DFT results

| crystal | space group | case | method | remark | result | measured |
|---|---|---|---|---|---|---|
| hafnium titanium nitride (HfTi$_{2}$N$_{3}$) | P2$_{1}$/m, no. 11 | - | LDA | - | heat of formation -2.39 eV per atom | - |
| C$_{8}$H$_{20}$Cu$_{2}$I$_{2}$N$_{4}$S$_{4}$ | P$\bar{1}$, no. 2 | at 0.5 GPa | rVV10 | - | calculated smallest direct gap 1.966 eV | - |
| rubidium iron zinc fluoride (RbFeZn$_{3}$F$_{9}$) | P$\bar{6}$c2, no. 188 | - | PBE+U | - | heat of formation -2.63 eV per atom | - |
| SnCdAg$_{2}$Se$_{3}$Te | Cm, no. 8 | - | PBEsol | - | Hill-averaged shear modulus G$_{H}$ 13.36 GPa; modulus of elasticity (Hill average) 36.81 GPa; Poisson's ratio (Voigt–Reuss–Hill average) 0.377; polycrystalline longitudinal sound velocity 3.391 km/s; v$_{t}$ (polycrystal) 1.505 km/s; θ$_{D}$ from elastic constants 165.4 K | - |
| SnSi5CGe5 | P3m1 | - | GFN1-xTB (tight binding) | - | mean atomic volume 21.6 Å³/atom | - |
| V$_{2}$WS$_{2}$Se$_{4}$ | Cm, no. 8 | - | rev-vdW-DF2 | - | calculated bandgap 0.00 eV | - |
| V$_{2}$OF$_{5}$ | C2, no. 5 | - | PBEsol | - | mean atomic volume 12.9 Å³/atom | - |
| double perovskite Cs2NaScCl6 | Fm-3m | - | HSE06 | - | mean atomic volume 29.7 Å³/atom | - |
| beta-acetonitrile (C2H3N) | Cmc21 | - | HSE06+D3 | - | mean atomic volume 10.1 Å³/atom | volume 10.74 Å³/atom (206 K, diffraction) |
| In$_{4}$S$_{4}$TeSe | Cm, no. 8 | - | r2SCAN+D3(BJ) | - | average electron effective mass 0.39 m₀ | - |
| ZnS | P3m1 | - | PET-OMat-S+D3(BJ) (machine-learned potential) | - | heat of formation -0.88 eV per atom | ZnS (phase not stated): formation enthalpy -205.6 kJ/mol, or -1.065 eV/atom (298 K) |
| TlAg2BiCl6 | R-3 | - | r2SCAN | - | average electron effective mass 0.69 m₀ | - |
| intermetallic YPt$_{4}$Ag | F$\bar{4}$3m, no. 216 | - | PBEsol+SOC | - | density of states N(E) averaged over approximately E$_{F}$ ± 0.2 eV 0.686 states/eV per atom | - |
| intermetallic TaIr$_{7}$ | Fm$\bar{3}$m, no. 225 | - | PBEsol | - | density of states N(E) averaged over approximately E$_{F}$ ± 0.2 eV 0.790 states/eV per atom | - |
| Nb2Ge3 | C2/m | - | r2SCAN | - | heat of formation -0.23 eV per atom | - |
| intermetallic SrNiCuAu | Pm, no. 6 | -0.5% equibiaxial strain in (100) | LDA | - | density of states N(E) averaged over approximately E$_{F}$ ± 0.2 eV 0.445 states/eV per atom; E(ε) − E(0) 0.388 meV/atom; mean in-plane stress (negative in compression) -0.663 GPa | - |
| cubic RhNaCs2F6 | Fm-3m | - | SG4 | - | average electron effective mass 1.91 m₀ | - |
| intermetallic Ta$_{3}$W$_{3}$Ru$_{2}$ | Immm, no. 71 | - | HSE06 | - | calculated bandgap 0.00 eV | - |
| Al$_{2}$Ga$_{2}$N$_{3}$P | R3m, no. 160 | +0.5% equibiaxial strain in (0001) | PBEsol | - | mean atomic volume 12.9 Å³/atom | - |
| Pt$_{3}$Ti$_{3}$GeSi$_{2}$ | Imm2, no. 44 | - | SevenNet-0 (machine-learned potential) | - | Hill-averaged shear modulus G$_{H}$ 21.12 GPa; modulus of elasticity (Hill average) 60.57 GPa; Poisson's ratio (Voigt–Reuss–Hill average) 0.434; polycrystalline longitudinal sound velocity 4.461 km/s; v$_{t}$ (polycrystal) 1.523 km/s; θ$_{D}$ from elastic constants 199.1 K | - |
| HfOI$_{2}$ | R3m, no. 160 | at 1.5 GPa | rev-vdW-DF2 | - | calculated smallest direct gap 1.021 eV | - |
| vanadium nitride (VN) | I4/mmm, no. 139 | - | PBEsol | doubtful: the cell isn't fully relaxed | density of states N(E) averaged over approximately E$_{F}$ ± 0.4 eV 0.823 states/eV per atom | - |
| C$_{7}$H$_{4}$Br$_{2}$S | P2$_{1}$/m, no. 11 | - | HSE06+D3(BJ) | - | heat of formation 0.12 eV per atom | - |
| Na2InGaSe4 | I-4 | - | AM05 | - | mean atomic volume 28.8 Å³/atom | - |
| intermetallic EuNiPb$_{3}$ | I4mm, no. 107 | - | PBEsol | - | mean atomic volume 25.8 Å³/atom | - |
| palladium silver copper oxide (PdAgCuO$_{4}$) | Imma, no. 74 | under biaxial strain of +1% in the (001) plane, other dimensions fixed | r2SCAN | - | density of states N(E) averaged over approximately E$_{F}$ ± 0.4 eV 0.451 states/eV per atom; E(ε) − E(0) 1.775 meV/atom; mean in-plane stress (negative in compression) 2.841 GPa | - |
| zirconium titanium palladium silicide (ZrTiPd$_{2}$Si$_{2}$) | R3m, no. 160 | +2.4% equibiaxial strain in (11$\bar{2}$0) | r2SCAN-L | - | hole effective mass m$_{h}$* harmonically averaged over directions 0.709 m₀; median optical transition energy 2.493 eV; E(ε) − E(0) 14.30 meV/atom; mean in-plane stress (negative in compression) 5.262 GPa | - |
| Ba3SiO | Pm-3m | - | LDA | - | heat of formation -1.48 eV per atom | - |
| intermetallic TiNb$_{15}$ | Pm$\bar{3}$m, no. 221 | +0.8% equibiaxial strain in (110) | MS1 | - | density of states N(E) averaged over approximately E$_{F}$ ± 0.4 eV 1.445 states/eV per atom | - |
| Li2TiN2 | P-3m1 | - | RPA@r2SCAN | - | heat of formation -1.12 eV per atom | - |
| nickel platinum silicide (Ni$_{2}$PtSi) | Pmma, no. 51 | - | LDA | doubtful: the cell's symmetry or starting geometry may have kept it from a lower structure | density of states N(E) averaged over approximately E$_{F}$ ± 0.2 eV 0.619 states/eV per atom | - |
| Zn$_{2}$Hg$_{2}$S$_{3}$Te | R3m, no. 160 | -0.5% equibiaxial strain in (11$\bar{2}$0) | PBEsol | - | E(ε) − E(0) 0.307 meV/atom; mean in-plane stress (negative in compression) -0.407 GPa | - |